Calculated properties

1. CdZnSe₂ (P4̄m2, No. 115): PET-OMat-S (machine-learned potential) atomic volume 26.6 A^3/atom
2. Ga₂AlAs₃ (Imm2, No. 44), Te_As (next to 2 Al and 2 Ga), on 1 of 15 sublattice sites: DFT-PBE cell parameter a 4.119 Å, b lattice parameter 12.31 Å, length of lattice vector c 5.805 Å, ⟨dNN⟩ (dopant site, 4-fold coordination) 2.735 Å, change in cell volume per atom 2.892 %
3. full-Heusler VMn₂Al, (110) facet, film 8.1 angstroms in thickness: DFT-PBEsol (remark: doubtful) surface formation energy 2.77 J/m²
4. In4Se3S (Cm), sheet, 1 layer: HSE06@PBE computed band gap 2.39 eV
5. CoNiSi₄ (R3̄m, No. 166), Si_Co⁰, supercell of 24 atoms: DFT-PBEsol density of states within about 0.4 eV of the Fermi energy 0.259 states/eV per atom
6. In₂AlP₃ (Cc, No. 9), (010) facet, film 3.5 angstroms in thickness: r2SCAN+D3(BJ) computed minimum vertical band gap 2.556 eV
7. rock-salt zinc monoxide: PBE+D3(BJ) (remark: doubtful: it includes the strain energy of another functional's geometry) formation energy from the elements -1.34 eV/atom [experiment: ZnO (zincite, P63mc): formation enthalpy -348.3 kJ/mol, or -1.805 eV/atom (298 K)]
8. InSb₃Se₄S₂, sheet: PET-OMAD-S (machine-learned potential) formation energy from the elements -0.32 eV/atom
9. Ba2SrCaTi4O12 (I4/mmm): DFT-HSE06 (remark: doubtful: it includes the strain energy of another functional's geometry) mixing energy relative to BaSrTi₂O₆ and BaCaTi₂O₆ in the P4/mmm structure 1.034 meV per atom
10. Al₂TaNbO₈ (Pnc2, No. 30), Hf_Ta, on 1 of 4 sublattice sites: DFT-PBE (remark: doubtful) total magnetization of the cell 0.246 Bohr magnetons, maximum atom-resolved spin moment 0.040 Bohr magnetons
11. GdYN₂ (P4/mmm, No. 123): MACE-MPA-0 (machine-learned potential) K0 161 GPa
12. Ag₂CuSn (P2₁/m, No. 11): DFT-PBEsol shortest interatomic distance 2.702 Å
13. LaGaTe₃ (P3m1, No. 156), Teᵢ⁰, supercell of 35 atoms: PBEsol0 computed largest gap near EF 1.513 eV, computed highest occupied to lowest unoccupied eigenvalue gap 1.513 eV
14. Nb₂CSn MAX phase, Nb_Sn⁰, relative to the pure elements, supercell of 32 atoms: r2SCAN+rVV10 (remark: doubtful: it includes the strain energy of another functional's geometry) defect formation energy 0.59 eV
15. GeSi₂ (C2/m, No. 12), V_Ge⁰, Si-rich environment, 36 atoms per supercell: DFT-PBEsol (remark: doubtful) defect formation energy 3.33 eV
16. Bi₂Se₃ (dibismuth triselenide) (Pnma, No. 62), (100) facet, film 17.5 angstroms in thickness: WC computed minimum vertical band gap 0.994 eV [experiment: bulk Bi2Se3 (trigonal layered, R-3m): band gap 0.2 eV (optical measurement)]
17. potassium trifluoromagnesate fluoroperovskite: DFT-PBEsol atomic volume 12.6 A^3/atom [experiment: volume 12.67 Å³/atom (diffraction)]
18. BeCdSi₂P₄ (I4̄, No. 82), V_Cd⁰, supercell of 32 atoms: DFT-PBE (remark: doubtful) total magnetization of the cell 0.222 Bohr magnetons, maximum atom-resolved spin moment 0.025 Bohr magnetons
19. GeCSi₆ (Pm, No. 6): revPBE atomic volume 18.2 A^3/atom
20. InGaSe2 (Pm): r2SCAN+D3(BJ) computed band gap 0.85 eV
21. InGaMgO₄ (R3m, No. 160), (112̄0) facet, film 6.8 angstroms in thickness: MACE-MPA-0 (machine-learned potential) surface formation energy 1.05 J/m²
22. SnGe₂ (P3m1, No. 156), In_Sn (site 2 of 2), on 1 of 8 sublattice sites: SevenNet-l3i5 (machine-learned potential) substitutional energy 0.17 eV
23. hcp metallic silver, (0001) facet, film 14.5 angstroms in thickness: DFT-PBE density of states within about 0.2 eV of the Fermi energy 0.306 states/eV per atom
24. Sn2Si4C3Ge3 (P3m1), neutral Si vacancy (site 2 of 4), 36-atom cell: DFT-PBEsol maximum change in position of a host atom 0.458 Å